First-principles data

Calculations on NiSnNb2O8 (space group C2/m) (-0.5% biaxial strain in the (001) plane) with PET-OMat-S (machine-learned potential) yield an energy difference ΔE with respect to the unstrained lattice of 0.439 meV per atom and an average in-plane stress (σ_xx + σ_yy)/2 (tensile > 0) of -0.967 GPa.

Calculations on ZrSe (space group P63/mmc) with r2SCAN yield a min. optical phonon freq. at Γ (imag. as negative) of 161.8 cm-1.

Calculations on IrSn2 (space group Fm-3m) (at 2 GPa) with PBEsol yield a min. optical phonon freq. at Γ (imag. as negative) of 151.6 cm-1.

With PET-OMat-S (machine-learned potential), we obtain for TaW (space group R-3m) a V/N of 17.1 Å³/atom.

Calculations on cubic indium digermanate with r²SCAN+D3(BJ) yield a V/N of 10.5 Å³/atom. Experimentally, In2Ge2O7 (C2/m) has a volume of 12.54 Å³/atom (diffraction).

Calculations on Mn3Pd9B5 (space group P-62m) with PBE yield a maximum site-projected spin moment of 3.940 μB.

With PBE+D4, we obtain for ordered Cd0.25Zn0.75O (space group I-42m) (on the lattice of MgZn3O4) an effective mass of electrons of 0.08 m_e.

Calculations on In5GaSe5S (space group P3m1) with SevenNet-l3i5+D3(BJ) (machine-learned potential) yield an arithmetic mean of the Voigt and Reuss shear moduli of 12.13 GPa, an aggregate Young's modulus Y (VRH) of 32.02 GPa, an elastic constant C11 of 64.87 GPa, an elastic constant C12 of 32.74 GPa, an elastic constant C13 of 12.19 GPa and an elastic constant C33 of 39.63 GPa.